DFT results

Cs2BaI4 [C2/m], (010) surface, 12.7 Å film by r2SCAN+D4 -> computed minimum direct band gap 3.617 eV
(100)-oriented inverse trirutile WV2O6 surface, 7.0 Å film by PBEsol -> magnetization M 0.35 μB per atom
Sc4Pd2Al [#166] by rev-vdW-DF2 -> DOS within ~0.2 eV of EF 0.876 states/eV per atom
TiCo2NiSi2 [#11] by MACE-MPA-0 (machine-learned potential) -> lowest q = 0 optical phonon frequency ν_opt (minus sign if imaginary) 101.2 cm^-1
vanadium trioxide (V2O3) [#148], (11-20) slab, 9.5 Å film by r2SCAN -> magnetization M 0.80 μB per atom
K2Ba2Hg2BiSb [#115] by PBEsol -> hole effective mass mh* harmonically averaged over directions 0.277 m_0, mixing enthalpy with respect to F-43m KBaHgBi and F-43m KBaHgSb 0.101 meV atom⁻¹
Ca2Pd2Cu [#71] by PET-OMAD-S (machine-learned potential) (remark: without LO-TO splitting) -> highest phonon wavenumber at q = 0 (without LO–TO splitting) 225 cm^-1
Ga3Al4P2As5 [#119], neutral gallium vacancy (next to 2 As and 2 P), 28-atom cell by PBEsol -> mean outward relaxation of the nearest neighbours around the defect -0.186 angstrom, maximum host-atom displacement 0.283 angstrom
barium disulfide (BaS2) [#15] by PBEsol -> computed bandgap 1.39 eV [measured: BaS2 (C2/c): band gap = 2.7 eV (film, 295 K, optical transmission)]
(111)-oriented L12 zirconium trialuminide surface [#221], 11.8 Å film by r2SCAN -> E_vac − EF 4.46 eV [measured: ZrAl3 (phase not stated): work function = 3.31 eV (1400 K, approximate)]
Ca2Cu4ZnGe3 [#115], neutral zinc-on-copper antisite defect (site 2 of 3), 30-atom cell, from the pure elements by MACE-MPA-0 (machine-learned potential) -> formation energy -0.09 eV
(100)-oriented Co3Al2B2 surface [#65], 5.8 Å film by PBEsol (remark: doubtful: the cells may differ in a second way, such as a distortion that only some of them made, so their differences needn't come from the stated change) -> E_vac − EF 4.52 eV
Sr3Au3Al2 [P21/m], Ag substituting for Au (8-fold site), 1 in 12 by r2SCAN+SOC (remark: doubtful: it includes the strain energy of another functional's geometry) -> substitution energy 1.18 eV
Cs2Ga2AsPO [#8] by OFR2 -> mixing enthalpy with respect to C2/m Cs2Ga2As2O and C2/m Cs2Ga2P2O 2.838 meV atom⁻¹
Zr4TaC4 [I4/m], (100) surface, 14.5 Å film by vdW-DF3-opt2 -> computed bandgap 0.00 eV
Pt2AuCu5 [I4/mmm], Pd substituting for Cu (next to 8 Cu and 4 Pt), 1 in 20 by SevenNet-l3i5 (machine-learned potential) -> substitution energy -0.10 eV
(100)-oriented Ba2TaS2Se2 surface [#139], 9.5 Å film by rev-vdW-DF2 -> E_vac − EF 3.44 eV
SrCaGa2, (010) film, about 8 Å thick (on the ordered crystal's own axes) by r2SCAN -> E_vac − EF 2.72 eV
TiW5Cu2 [#115] by r2SCAN -> cell length a 4.933 angstrom, lattice parameter c 4.886 angstrom, density 15.28 g/cm3, mean distance to the closest neighbouring atom 2.524 angstrom, average nearest-neighbor distance around Cu (CN = 12) 2.750 angstrom
BaRh2Zn2 [#139] by PBEsol -> lowest q = 0 optical phonon frequency ν_opt (minus sign if imaginary) 29.13 cm^-1
Cs2AgAuCl2Br4 [#139], selenium-on-chlorine substitution, 1 in 8 by PBEsol -> net magnetic moment of the simulation cell (spin only) 0.999 Bohr magnetons, maximum local spin moment 0.507 Bohr magnetons
Ta5W2 [R-3m], (0001) surface, 19.5 Å film by BEEF-vdW -> DOS within ~0.2 eV of EF 1.079 states/eV per atom
CaFeIrP2 [#119], neutral iridium vacancy, 25-atom cell, from the pure elements by PET-OMat-S (machine-learned potential) -> formation energy 0.76 eV
TeAsI [#11] by HSE06+D3 -> average volume per atom 33.2 Å³ per atom